Calculated properties

Formula & Symmetry & Case & Method & Remark & Result & measured \\
\hline
ordered GaP0.75Sb0.25 & Cm, No. 8 & - & PBEsol & without LO-TO splitting & highest-frequency Γ mode without LO–TO splitting 371 cm⁻¹ & - \\
Co2NiIn & I4/mmm & - & rVV10 & - & mean atomic volume 13.4 Å³/atom & - \\
CdCl2 & R-3m & +1% biaxial strain in the (0001) plane & PBE+D3(BJ) & - & effective mass of electrons 0.38 m_e & - \\
sodium gold nitride (NaAu2N) & P4/mmm, No. 123 & - & PBEsol & - & mean atomic volume 20.9 Å³/atom & - \\
Li2IrOsO6 & R-3 & - & PET-OMat-S (machine-learned potential) & - & bulk modulus K 164 GPa & - \\
double perovskite Cs2NaScCl6 & Fm-3m & - & HSE06 & - & calculated energy gap 5.65 eV & - \\
tungsten nitride (W2N) & P-31m, No. 162 & - & MACE-MPA-0 (machine-learned potential) & - & mean atomic volume 12.5 Å³/atom & - \\
manganese cobalt vanadium oxide (MnCoVO4) & C2/m, No. 12 & - & PBE+U & - & formation energy -1.96 eV/atom & - \\
Ba2HfZrO6 & P4/mmm & at 1.5 GPa & HSE06@PBE & - & calculated direct gap Eg,dir 5.406 eV & - \\
I1 P1 Zr1 & - & free-standing 2D crystal, +1% biaxial strain in its plane & LDA & - & effective mass of electrons 0.57 m_e & - \\
ordered In0.4Ga0.2Al0.4P & R3m, No. 160 & - & PBEsol+D3 & doubtful: it includes the strain energy of another functional's geometry & formation energy -0.36 eV/atom & - \\
La-Cu compound LaCu2 & P6/mmm, No. 191 & - & LDA & - & mean atomic volume 19.2 Å³/atom & volume = 20.81 Å³/atom (diffraction) \\